First-principles data

SrPtP (P-6m2); PET-OMAD-S (machine-learned potential); lowest optical phonon at the zone centre (negative if imaginary): 106.2 cm⁻¹
Al2BNP2 (Cm); revPBE0; calculated smallest direct gap: 1.749 eV
BaCaZnP2 (Cmc21); PET-OMat-S (machine-learned potential); volume: 25.3 Å³ per atom
Cu2In2Te3S (C2); GGA-PBEsol; bulk modulus: 56 GPa
MoW2N3 (R32); HSE; elastic constant C33: 785.6 GPa; elastic constant C44: 138.4 GPa; Poisson's ratio (Hill average): 0.298; longitudinal speed of sound in a polycrystal: 6.917 km/s; transverse speed of sound in a polycrystal: 3.709 km/s; elastic Debye temperature: 573.0 K
NaSr2LiCl6 (R3); GGA-PBEsol; lowest optical phonon at the zone centre (negative if imaginary): 75.94 cm⁻¹; mean electronic relative permittivity: 2.769; long-wavelength refractive index (mean over directions): 1.664; birefringence (extraordinary less ordinary index): -0.009
Zr4Pd4LiAg3 (Imm2); HSE; density of states within about 0.4 eV of the Fermi level: 0.339 states/eV per atom
Cu2ZnSnS3Se (P1); HLE17; calculated smallest direct gap: 0.673 eV
MnVCo6In4 (C2/m); SevenNet-0 (machine-learned potential); shear modulus (Hill average): 14.63 GPa; Young's modulus (Hill average): 42.27 GPa; Poisson's ratio (Hill average): 0.445; longitudinal speed of sound in a polycrystal: 4.062 km/s; transverse speed of sound in a polycrystal: 1.278 km/s; elastic Debye temperature: 178.9 K
K2CdSnO4 (I-4); GGA-PBEsol; elastic constant C44: 20.45 GPa
Sr2Ag2NiO2Se2 (I4/mmm); GGA-PBEsol; elastic constant C13: 52.35 GPa; elastic constant C33: 76.58 GPa; elastic constant C44: 38.50 GPa; largest spin moment on one atom: 0.591 μB; Poisson's ratio (Hill average): 0.304; longitudinal speed of sound in a polycrystal: 4.202 km/s
ZrTaB4 (P6/mmm), superlattice period 1 + 1; HISS; calculated band gap: 0.00 eV
CaSnSeO6 (P312); SevenNet-0 (machine-learned potential); lowest optical phonon at the zone centre (negative if imaginary): 109.4 cm⁻¹
CdZnTe2 (Pmc2_1), +4.5% [100]/[001] shear strain; GGA-PBEsol; energy relative to the unstrained cell: 2.879 meV/atom; shear stress: 0.663 GPa
Rb2TiCl2I4 (C2/m); GGA-PBEsol; volume: 34.8 Å³ per atom
Zn3Sn2SiP6 (C2); r²SCAN; mean electron mass: 0.19 electron masses
PbGe3Si (Imm2), uniaxially strained by +3% along [010]; WC; density of states within about 0.2 eV of the Fermi level: 0.114 states/eV per atom
BaSrSe2O6 (R-3); GGA-PBEsol; lowest optical phonon at the zone centre (negative if imaginary): 73.31 cm⁻¹
H6O2ICl (R3m), biaxial ε∥ = -1%, (0001) plane; r²SCAN+D3(BJ); energy relative to the unstrained cell: 0.262 meV/atom; mean in-plane stress, positive in tension: -0.300 GPa
NiGe (Pm-3m); r²SCAN+rVV10; density of states within about 0.4 eV of the Fermi level: 0.453 states/eV per atom
B2Cl3I3 (Pm), at 3 GPa; r²SCAN+D3(BJ); volume: 27.0 Å³ per atom
Na3TeO3F3 (R3), at 6 GPa; HSE (remark: without LO-TO splitting); top optical phonon: 842 cm⁻¹
Fr2AsP2 (Fmmm); MN12-SX; calculated band gap: 0.59 eV
ZrIrCuAl (F-43m); r²SCAN; elastic constant C44: 42.62 GPa; Poisson's ratio (Hill average): 0.407; longitudinal speed of sound in a polycrystal: 4.757 km/s; transverse speed of sound in a polycrystal: 1.884 km/s; elastic Debye temperature: 254.7 K
Pb3SSe2 (C2/c); r²SCANh (remark: doubtful); calculated band gap: 0.86 eV
ZrTiWSi6 (P2); MS-PBEl; calculated band gap: 0.00 eV
KTlCu4Nb2S8 (Pm); HSE (remark: doubtful: the cell and its end members may not have kept one structure); energy of mixing from KCu2NbS4 and TlCu2NbS4 in the Ama2 structure: 0.048 meV/atom
GaAlS2Se (Cm), biaxial ε∥ = +1%, (100) plane; r²SCAN; lowest optical phonon at the zone centre (negative if imaginary): 92.30 cm⁻¹; mean electronic relative permittivity: 5.231; long-wavelength refractive index (mean over directions): 2.287
TiWSi4 (F222); GGA-PBEsol; lowest optical phonon at the zone centre (negative if imaginary): 183.1 cm⁻¹; electron-phonon coupling constant λ: 0.275; electrons' mean free path at 300 K: 9.336 nm
AgCuAl (I4mm); DFT-LDA; volume: 13.8 Å³ per atom
Y2HfTi3Ir4 (C222), uniaxially strained by -1.6% along [100]; r²SCAN; volume: 19.7 Å³ per atom
rock-salt GaTe (Fm-3m), +2.25% biaxial strain in the (001) plane; PET-MAD-S 1.6 (machine-learned potential) (remark: without LO-TO splitting); top optical phonon: 111 cm⁻¹ [experimental value: unstrained GaTe (C2/m): highest zone-centre phonon 284 cm⁻¹ (Raman scattering)]